Calculated properties

When Al6As2PSb3 (space group P31m, No. 157) is calculated with PBE+D3(BJ), the calculated E_gap is 0.4 eV.
We ran r2SCAN meta-GGA on In substituting for Cd in CdPtF6 (space group R-3) (1 in 4) and found that its maximum local spin moment is 0.177 Bohr magnetons.
When a (0001)-oriented surface of h-BN-type MgO (8.5-Å-thick slab) is calculated with r2SCAN meta-GGA, the ionization potential is 5.8 eV. As measured, MgO (Fm-3m) has an ionisation energy of 6.7 eV (MIES).
When a sheet of InSbSe3 (space group R3m) (1 layer) is calculated with DFT-LDA, the calculated E_gap is 0.7 eV. Experimentally, bulk InSbSe3 (Pnma) has a band gap of 0.92 eV (optical measurement).
When SrLa (space group P-6m2, No. 187) is calculated with PET-MAD-S 1.6 (machine-learned potential), the E_form is 0.1 eV per atom.
We ran revPBE+D3(BJ) on a (010)-oriented surface of CdP4 (space group P2_1/c, No. 14) (7.7-Å-thick slab) (remark: doubtful: it includes the strain energy of another functional's geometry) and found that its surface energy is 1.2 J m⁻².
When Bi substituting for Se (site 1 of 7) in WMo3SSe7 (space group P3m1) (1 in 21) is calculated with PET-OMat-S+D3(BJ) (machine-learned potential), the energy of substitution is 1.7 eV.
When Ti5NiPd2Si8 (space group Pm, No. 6) is calculated with DFT (PBE), the E_form is -0.5 eV per atom.
We ran DFT (PBE) on a (11-20)-oriented surface of WZ InP (6.3-Å-thick slab) and found that its mean nearest-neighbor separation is 2.547 Å, its film thickness measured between the outermost atomic centers is 4.615 Å and its minimum nearest-neighbour distance is 2.518 Å.
When NbNO (space group C2/m) is calculated with MACE-MPA-0 (machine-learned potential), the cell volume per atom is 14 Å³/atom. Experiment gives NbNO (P21/c) a volume of 10.65 Å³/atom (diffraction).
When Sb2SeTe2 (space group Pm, No. 6) is calculated with DFT-LDA (remark: doubtful: it includes the strain energy of another functional's geometry), the E_form is -0.2 eV per atom.
We ran DFT-LDA on a neutral Si vacancy (V_Si) (site 1 of 2) in ordered Sn0.25Si0.75O2 (space group Immm, No. 71) (36-site supercell, all Δμ = 0 relative to the elemental phases) (remark: doubtful: it includes the strain energy of another functional's geometry) and found that its defect formation enthalpy ΔHf is 14.4 eV.
We ran WC on a (110)-oriented surface of ordered Ge0.75Sn0.25 (space group C2/m, No. 12) (4.0 Å thick hydrogen-passivated film) (remark: doubtful: it includes the strain energy of another functional's geometry) and found that its surface energy referenced to the bulk and molecular H2 is 0.281 J m⁻².
When Sn3Si2Ge (space group I-4m2, No. 119) is calculated with optB86b-vdW, the DOS within ~0.4 eV of EF is 0.115 states/eV per atom.
When orthorhombic ZnGeN2 (space group Pna21) is calculated with PET-OMat-S+D3(BJ) (machine-learned potential), the cell volume per atom is 11 Å³/atom. Measurements on it find a volume of 11.40 Å³/atom (diffraction).
When a (311)-oriented surface of cubic Mg2Ge (5.8-Å-thick slab) is calculated with LAK (remark: doubtful: it includes the strain energy of another functional's geometry), the surface energy is 1.2 J m⁻².